Simulation summary

Q: What does HISS give for a sheet of TiBr2?
A: The computed maximum gap around the Fermi energy is 0.703 eV and the computed energy of the lowest unoccupied state relative to the highest occupied state is 0.703 eV.

Task: estimate the r²SCAN result for a neutral H vacancy (site 2 of 2) in NaAcFeH6 [P3m1] (27-atom cell) (remark: doubtful).
Answer: computed maximum gap around the Fermi energy 0.964 eV and computed energy of the lowest unoccupied state relative to the highest occupied state 0.964 eV

Task: estimate the PBE0 result for neutral V_La (site 1 of 2) in trigonal lanthanum yttrium lutetium oxide (La₂Y₃LuO₉) [#156] (45-atom cell).
Answer: computed maximum gap around the Fermi energy 4.707 eV, computed energy of the lowest unoccupied state relative to the highest occupied state 0.884 eV, net magnetic moment of the simulation cell (spin only) 3 Bohr magnetons and largest single-site spin moment (m_max) 0.621 Bohr magnetons

Task: estimate the PBEsol result for In_Zn (site 2 of 3) in rhombohedral scandium zinc aluminum oxide (ScZn₃AlO₆) [#160] (1 in 12).
Answer: computed maximum gap around the Fermi energy 1.622 eV and computed energy of the lowest unoccupied state relative to the highest occupied state 0.000 eV

Task: estimate the PBEsol result for P_Se (site 1 of 2) in monoclinic S1 Se2 Te2 Zn5 [#8] (1 in 6).
Answer: computed maximum gap around the Fermi energy 1.006 eV and computed energy of the lowest unoccupied state relative to the highest occupied state 0.000 eV

Task: estimate the optB88-vdW result for Lu_La in orthorhombic C2 La1 Na1 O6 [#26] (1 in 4) (remark: doubtful: the cell isn't fully relaxed).
Answer: computed maximum gap around the Fermi energy 4.746 eV and computed energy of the lowest unoccupied state relative to the highest occupied state 4.746 eV

Q: What does HSE06 give for As_Se in a sheet of Bi1 Br1 Se1 (1 in 12)?
A: The computed maximum gap around the Fermi energy is 1.371 eV, the computed energy of the lowest unoccupied state relative to the highest occupied state is 0.738 eV, the net magnetic moment of the simulation cell (spin only) is 1 Bohr magnetons and the largest single-site spin moment (m_max) is 0.274 Bohr magnetons.

Q: What does HSE06 give for As substituting for O (site 1 of 4) in CaGe2O5 [Pbam] (1 in 20) (remark: doubtful)?
A: The computed maximum gap around the Fermi energy is 1.017 eV.

Q: What does HSE06 give for Cd_In in orthorhombic indium gallium aluminum arsenide (InGa₂Al₃As₆) [#25] (1 in 4)?
A: The computed maximum gap around the Fermi energy is 1.224 eV and the computed energy of the lowest unoccupied state relative to the highest occupied state is 0.000 eV.

As measured, undoped BiTaO4 (P-1) has a band gap of 3.06 eV (powder, UV-vis diffuse reflectance).
Task: estimate the vdW-DF-cx result for Ir_Ta (site 1 of 2) in triclinic bismuth tantalum oxide (BiTaO₄) [#2] (1 in 4).
Answer: computed maximum gap around the Fermi energy 1.390 eV and computed energy of the lowest unoccupied state relative to the highest occupied state 0.000 eV

Task: estimate the PBEsol result for neutral Sr_Ca in orthorhombic As1 Ca1 Mg1 P1 Sr1 [#36] (60-atom cell).
Answer: computed maximum gap around the Fermi energy 1.049 eV and computed energy of the lowest unoccupied state relative to the highest occupied state 1.049 eV

When undoped Cs1 I1 O3 (R3m) is measured, the band gap is 4.2 eV (powder).
Task: estimate the HISS result for Ge_I in orthorhombic Cs1 I1 O3 [#31] (1 in 6).
Answer: computed maximum gap around the Fermi energy 3.412 eV, computed energy of the lowest unoccupied state relative to the highest occupied state 2.069 eV, net magnetic moment of the simulation cell (spin only) 1 Bohr magnetons and largest single-site spin moment (m_max) 0.409 Bohr magnetons

Measurements on undoped Cu2O (Pn-3m) find a band gap of 2.2 eV (0 K).
Task: estimate the HSE06 result for Rh_Cu in cubic copper oxide (Cu₂O) [#224] (1 in 16).
Answer: computed maximum gap around the Fermi energy 1.262 eV and computed energy of the lowest unoccupied state relative to the highest occupied state 1.262 eV

Experiment gives undoped Cu2 Mg1 S4 Si1 (Pmn21) a band gap of 3.2 eV (powder, UV/Vis/NIR diffuse reflectance).
Q: What does HSE06 give for Pt_Cu in orthorhombic Cu2 Mg1 S4 Si1 [#31] (25% Pt)?
A: The computed maximum gap around the Fermi energy is 2.323 eV and the computed energy of the lowest unoccupied state relative to the highest occupied state is 0.000 eV.

Experiment gives Ca3N2 (α, anti-bixbyite, Ia-3) a band gap of 1.55 eV.
Q: What does r²SCAN+D3(BJ) give for Ca3N2 [R-3c]?
A: The computed maximum gap around the Fermi energy is 1.264 eV and the computed energy of the lowest unoccupied state relative to the highest occupied state is 1.264 eV.

Task: estimate the r²SCAN+D3(BJ)-ATM result for a neutral As vacancy (next to 2 Al and 2 In) in InGa2AlAs4 [Pmm2] (32-atom cell).
Answer: computed maximum gap around the Fermi energy 0.229 eV and computed energy of the lowest unoccupied state relative to the highest occupied state 0.000 eV

Task: estimate the DD-RSH-CAM result for neutral Zn_Mg (site 2 of 2) in rhombohedral magnesium cadmium zinc oxide (Mg₂Cd₂Zn₃O₇) [#160] (42-atom cell).
Answer: computed maximum gap around the Fermi energy 2.907 eV and computed energy of the lowest unoccupied state relative to the highest occupied state 2.907 eV

Q: What does GAM give for rhombohedral cadmium mercury zinc sulfide (Cd₃Hg₂Zn₂S₇) [#160]?
A: The computed maximum gap around the Fermi energy is 0.761 eV and the computed energy of the lowest unoccupied state relative to the highest occupied state is 0.761 eV.

Q: What does LDA give for N_O (next to 2 Ge and 1 Ti) in orthorhombic Ge1 O4 Ti1 [#26] (1 in 16)?
A: The computed maximum gap around the Fermi energy is 1.670 eV and the computed energy of the lowest unoccupied state relative to the highest occupied state is 0.483 eV.

Task: estimate the PBEsol result for Se_N in rhombohedral yttrium tungsten nitride (YWN₃) [#161] (1 in 24).
Answer: computed maximum gap around the Fermi energy 1.171 eV and computed energy of the lowest unoccupied state relative to the highest occupied state 0.000 eV

Task: estimate the r²SCAN0 result for Ga_In in 3R-CuInO₂ (1 in 7).
Answer: computed maximum gap around the Fermi energy 2.706 eV and computed energy of the lowest unoccupied state relative to the highest occupied state 2.706 eV

Task: estimate the RS-DDH result for neutral V_Te (site 2 of 3) in tetragonal mercury zinc telluride (HgZn₄Te₅) [#119] (30-atom cell).
Answer: computed maximum gap around the Fermi energy 1.634 eV and computed energy of the lowest unoccupied state relative to the highest occupied state 1.634 eV

Measurements on InN (P63mc) find a band gap of 0.7 eV (300 K, direct).
Task: estimate the B3PW91 result for indium nitride (InN).
Answer: computed maximum gap around the Fermi energy 0.995 eV and computed energy of the lowest unoccupied state relative to the highest occupied state 0.995 eV

Q: What does DSH give for Bi_Sb (7-fold site) in monoclinic barium antimonide (Ba₅Sb₄) [#14] (1 in 16)?
A: The computed maximum gap around the Fermi energy is 0.922 eV and the computed energy of the lowest unoccupied state relative to the highest occupied state is 0.922 eV.

Q: What does r²SCAN+D3(BJ) give for neutral V_Zr in monoclinic hafnium zirconium sulfide (HfZrS₄) [#15] (36-atom cell) (remark: doubtful: the moment doesn't fit the electron count, so bands are partly filled on this k-mesh)?
A: The computed maximum gap around the Fermi energy is 1.110 eV and the computed energy of the lowest unoccupied state relative to the highest occupied state is 0.000 eV.

Q: What does HSE06 give for neutral Baᵢ in monoclinic B2 Ba2 Mg1 S6 [#12] (33-atom cell)?
A: The computed maximum gap around the Fermi energy is 2.870 eV and the computed energy of the lowest unoccupied state relative to the highest occupied state is 2.870 eV.

As measured, Hg4BiS2Cl5 (P21) has a band gap of 2.52 eV (powder, diffuse reflectance).
Task: estimate the r²SCAN result for Hg4BiS2Cl5 [P21].
Answer: computed maximum gap around the Fermi energy 2.769 eV and computed energy of the lowest unoccupied state relative to the highest occupied state 2.769 eV

Experiment gives ZnMoO4 (P2/c) a band gap of 3.17 eV (powder, diffuse reflectance).
Q: What does BEEF-vdW give for wolframite-type ZnMoO₄?
A: The computed maximum gap around the Fermi energy is 2.235 eV and the computed energy of the lowest unoccupied state relative to the highest occupied state is 2.235 eV.

Task: estimate the PBEsol result for triclinic barium scandium telluride (BaScTe₃) [#2].
Answer: computed maximum gap around the Fermi energy 0.951 eV and computed energy of the lowest unoccupied state relative to the highest occupied state 0.951 eV

Q: What does LDA give for Sn substituting for Sc in Sc4AlN5 [I4/m] (1 in 12)?
A: The computed maximum gap around the Fermi energy is 0.438 eV and the computed energy of the lowest unoccupied state relative to the highest occupied state is 0.000 eV.

Task: estimate the HISS result for triclinic Mn1 O5 Si1 Zn1 [#2] (remark: not the ground state).
Answer: computed maximum gap around the Fermi energy 3.733 eV, computed energy of the lowest unoccupied state relative to the highest occupied state 3.733 eV and largest single-site spin moment (m_max) 2.791 Bohr magnetons

Q: What does PBEsol give for InGa2AlS6 [C2/c]?
A: The computed maximum gap around the Fermi energy is 1.243 eV and the computed energy of the lowest unoccupied state relative to the highest occupied state is 1.243 eV.